Benchmark for (NH4)2FeCl5·H2O (Pnma)

Density: calculated: r2SCAN+U+rVV10 2.1 g/cm³ | expt.: 1.99 g/cm³ (orthorhombic); 2 g/cm³
Volume: calculated: r2SCAN+U+rVV10 11.95 Å³/atom | expt.: 12.57 Å³/atom (diffraction)